Task: estimate the HSE06+D3 result for Ag2GeS3 (space group Cmc21).
Answer: calculated smallest direct gap 1.95 eV, calculated band gap in the presence of spin-orbit coupling 1.76 eV, ρ 4.94 g/cc and energy above the convex hull of competing phases 8 meV per atom
Experiment gives Ag2GeS3 (Cmc21) a smallest direct gap of 2.13 eV (powder, UV-vis diffuse reflectance), a band gap of 2.04 eV (powder, UV-vis diffuse reflectance) and a density of 4.828 g/cm³ (orthorhombic, calculated from lattice parameters, X-ray).

Task: estimate the r2SCAN+rVV10 result for Mg2Zn11 (space group Pm-3).
Answer: modulus of rigidity 49 GPa and Young's modulus of elasticity 125 GPa

Task: estimate the r2SCAN+rVV10 result for In2SbTe (space group I41/amd).
Answer: equilibrium crystal shape (ECS) elongation 1, particle flatness (Wulff model) 1.02, average surface energy γ_avg of the Wulff particle 0.44 J/m², energy of formation of a 5 nm nanocrystal -0.149 eV atom⁻¹ and contribution of {001} to the surface area of the equilibrium crystal shape (ECS) 25.6 %

Q: What does r2SCAN+rVV10 give for Cu2MgSnTe4 (space group I-42m)?
A: The mean atomic volume is 29.6 Å³ per atom.

Q: What does DFT (r2SCAN) give for In2Mg6Sr (space group P4/mmm)?
A: The B0 is 39 GPa.

Task: estimate the r2SCAN+U+rVV10 result for alpha-O2Te(100) surface.
Answer: E_surf 0.65 J/m²

Q: What does DFT (r2SCAN) give for La3Mg2Pd3In (space group Amm2)?
A: The ρ is 6.87 g/cc, the energy above the convex hull of competing phases is 1 meV per atom, the atomisation energy per atom is 4.06 eV atom⁻¹ and the density of states at the Fermi level is 0.67 per eV per atom.

Task: estimate the optB86b-vdW result for 1T-PdTe2.
Answer: sliding barrier ΔE_slide 16.65 meV/Å^2 and energy barrier for interlayer sliding at the more resistant gap if two exist 16.65 meV/Å^2

Q: What does DFT (r2SCAN) give for AlMgSi(013) surface (space group Pnma)?
A: The E_surf is 0.73 J/m².

Q: What does optB86b-vdW give for H2ILiSe (space group Pmma)?
A: The enthalpy of formation is -0.45 eV atom⁻¹.

Q: What does RPBE give for Hf3CuSi3 (space group C2/m) (remark: +0.92 eV on another face)?
A: The RPBE adsorption energy of H relative to that of CO is 0.65 eV.

Task: estimate the r2SCAN+rVV10 result for Cl2Pb2Te (space group P-3m1).
Answer: mean atomic volume 30.9 Å³ per atom